| Formula | Symmetry | System | Method | Result | experiment |
|---|---|---|---|---|---|
| zinc-blende SnC | F-43m | - | DFT-PBEsol | density ρ 6.811 g/cm^3; mean NN distance 2.179 angstrom; lattice constant a 5.033 angstrom; mean distance between the tin site and the 4 closest atoms 2.179 angstrom | - |
| lanthanum scandium oxide La3ScO6 | No. 8 | - | DFT-PBE | density ρ 5.519 g/cm^3; mean NN distance 2.223 angstrom; lattice constant a 13.53 angstrom; b lattice parameter 3.871 angstrom; unit cell dimension c 6.569 angstrom; interaxial angle β in the conventional cell 102.6 deg | - |
| Cd3CTe | No. 47 | - | DFT-PBE | density ρ 6.768 g/cm^3; mean NN distance 2.438 angstrom; lattice constant a 3.830 angstrom; b lattice parameter 4.329 angstrom; unit cell dimension c 7.056 angstrom; mean distance between the tellurium site and the 4 closest atoms 2.929 angstrom | - |
| lead zinc sulfide PbZnS2 | No. 166 | - | DFT-PBE | density ρ 6.520 g/cm^3; mean NN distance 2.703 angstrom; lattice constant a 3.896 angstrom; unit cell dimension c 19.57 angstrom; mean distance between the lead site and the 6 closest atoms 2.959 angstrom | - |
| ScTa | Pmmn | - | DFT-PBE | density ρ 9.115 g/cm^3; mean NN distance 3.015 angstrom; lattice constant a 3.022 angstrom; b lattice parameter 4.921 angstrom; unit cell dimension c 5.535 angstrom; mean distance between the scandium site and the 12 closest atoms 3.095 angstrom | - |
| CsGeI3 | No. 127 | - | DFT-r2SCAN | density ρ 4.623 g/cm^3; mean NN distance 3.204 angstrom; lattice constant a 8.389 angstrom; unit cell dimension c 5.984 angstrom; mean distance between the germanium site and the 6 closest atoms 2.977 angstrom | - |
| tiemannite (HgSe) | - | under biaxial strain of +2.4% in the (001) plane | DFT-r2SCAN | density ρ 7.746 g/cm^3; mean NN distance 2.692 angstrom; shortest Se nearest-neighbour distance 2.692 angstrom; longest Se bond length in the first coordination shell 2.692 angstrom; strain perpendicular to the (001) plane -3.748 % | unstrained HgSe (zincblende, F-43m): density = 8.22 g/cm³ |
| La2GaYO6 | R-3 | - | DFT-PBE | density ρ 6.359 g/cm^3; mean NN distance 2.123 angstrom; lattice constant a 5.883 angstrom; unit cell dimension c 13.91 angstrom; mean distance between the yttrium site and the 6 closest atoms 2.238 angstrom | - |
| K2TaBiO6 | P4/mmm | - | DFT-PBE | density ρ 6.622 g/cm^3; mean NN distance 2.201 angstrom; lattice constant a 4.131 angstrom; unit cell dimension c 8.291 angstrom; mean distance between the bismuth site and the 6 closest atoms 2.103 angstrom | - |
| InGa2N2Sb | P3m1 | - | DFT-PBE | density ρ 6.335 g/cm^3; mean NN distance 2.147 angstrom; lattice constant a 3.222 angstrom; unit cell dimension c 11.78 angstrom; mean distance between the nitrogen site and the 4 closest atoms 2.008 angstrom | - |
| ZrS2 | Pa-3 | - | DFT-PBEsol | density ρ 4.182 g/cm^3; mean NN distance 2.566 angstrom; lattice constant a 6.272 angstrom; shortest interatomic distance involving Zr 2.566 angstrom | ZrS2 (hexagonal, P-3m1): density = 3.82 g/cm³ (theoretical density) |
| zirconium tungsten sulfide ZrWS4 | No. 7 | - | DFT-r2SCAN | density ρ 5.777 g/cm^3; mean NN distance 2.433 angstrom; lattice constant a 6.095 angstrom; b lattice parameter 6.070 angstrom; unit cell dimension c 6.381 angstrom; interaxial angle β in the conventional cell 100.9 deg | - |
| lead titanium manganese oxide Pb2TiMnO6 | No. 123 | - | DFT-PBE | density ρ 8.435 g/cm^3; mean NN distance 2.098 angstrom; lattice constant a 3.935 angstrom; unit cell dimension c 7.797 angstrom; mean distance between the lead site and the 12 closest atoms 2.774 angstrom | - |
| h-WO3 | No. 191 | - | DFT-PBE | density ρ 6.309 g/cm^3; mean NN distance 1.913 angstrom; lattice constant a 7.436 angstrom; unit cell dimension c 3.823 angstrom; shortest interatomic distance involving W 1.911 angstrom | a = 7.298, c = 3.899 Å (powder, diffraction); WO3 (P21/c): density = 7.16 g/cm³ (crystalline, approximate) |
| orthorhombic KNbO3 | - | - | DFT-PBEsol | density ρ 4.661 g/cm^3; lattice constant a 3.963 angstrom; b lattice parameter 5.681 angstrom; unit cell dimension c 5.697 angstrom | density = 4.617 g/cm³ (orthorhombic), a = 4.007 Å (perovskite, on the paper's own axes) |
| ZnAg2Sn intermetallic | No. 225 | - | DFT-PBEsol | density ρ 9.116 g/cm^3; mean NN distance 2.871 angstrom; lattice constant a 6.629 angstrom; mean distance between the zinc site and the 8 closest atoms 2.871 angstrom | - |
| tungsten molybdenum tantalum sulfide W2MoTaS8 | No. 187 | - | PBE+D3(BJ) | density ρ 7.045 g/cm^3; mean NN distance 2.420 angstrom; lattice constant a 3.190 angstrom; unit cell dimension c 24.09 angstrom; mean distance between the tantalum site and the 6 closest atoms 2.444 angstrom | - |
| indium gallium scandium nitride InGaSc2N4 | No. 156 | P3m1-ordered, unlike-pair fraction 10% | DFT-PBEsol | density ρ 4.995 g/cm^3; mean NN distance 2.048 angstrom; lattice constant a 3.436 angstrom; unit cell dimension c 21.49 angstrom | - |
| tin molybdenum telluride SnMoTe4 | No. 10 | - | rev-vdW-DF2 | density ρ 6.986 g/cm^3; mean NN distance 2.770 angstrom; lattice constant a 6.143 angstrom; b lattice parameter 3.699 angstrom; unit cell dimension c 7.621 angstrom; interaxial angle β in the conventional cell 95.59 deg | - |
| Ag | No. 139 | - | DFT-PBE | density ρ 9.959 g/cm^3; mean NN distance 2.863 angstrom; lattice constant a 3.394 angstrom; unit cell dimension c 3.123 angstrom; shortest interatomic distance involving Ag 2.863 angstrom | Ag (Fm-3m): density = 10.5 g/cm³ (bulk) |
| cubic K2TeCl6 | No. 225 | - | DFT-PBEsol | density ρ 2.715 g/cm^3; mean NN distance 2.762 angstrom; lattice constant a 10.08 angstrom; mean distance between the tellurium site and the 6 closest atoms 2.533 angstrom | a = 10.16 Å (K2PtCl6 type (J1_1)); K2TeCl6 (phase not stated): density = 2.645 g/cm³ |
| cubic Ag2O | Pn-3m | -0.5% biaxial strain in the (001) plane | DFT-PBEsol | density ρ 7.395 g/cm^3; mean NN distance 2.037 angstrom; shortest O nearest-neighbour distance 2.037 angstrom; longest O bond length in the first coordination shell 2.037 angstrom; strain perpendicular to the (001) plane 0.994 % | unstrained Ag2O (cubic, Pn-3m): density = 7.2 g/cm³ (298 K) |
| iron platinum boride FePtB | No. 69 | - | DFT-PBE | density ρ 13.09 g/cm^3; mean NN distance 2.290 angstrom; lattice constant a 4.607 angstrom; b lattice parameter 7.308 angstrom; unit cell dimension c 7.889 angstrom; mean distance between the platinum site and the 15 closest atoms 2.667 angstrom | - |
| NaIO2Br2 | No. 63 | - | DFT-PBEsol | density ρ 3.631 g/cm^3; mean NN distance 2.195 angstrom; lattice constant a 9.018 angstrom; b lattice parameter 7.767 angstrom; avg. 1NN shell distance (Br site) 2.727 angstrom | - |